DFT results

Q: What does SevenNet-l3i5 (machine-learned potential) give for Pt2NiAl3 (R3m)?
A: The volume per atom is 17.0 A^3/atom.

Q: What does DFT (PBEsol) give for In2GaAlAs4 (P-4m2)?
A: The volume per atom is 25.3 A^3/atom.

Task: estimate the DFT (r2SCAN) result for ordered ScTe0.5S0.5 (R3m) (ε_biax = -1% in the (11-20) plane).
Answer: volume per atom 20.8 A^3/atom

Task: estimate the optB88-vdW result for AuSn (I4/mmm).
Answer: volume per atom 24.8 A^3/atom
Experiment gives AuSn (P63/mmc) a volume of 22.35 Å³/atom (diffraction).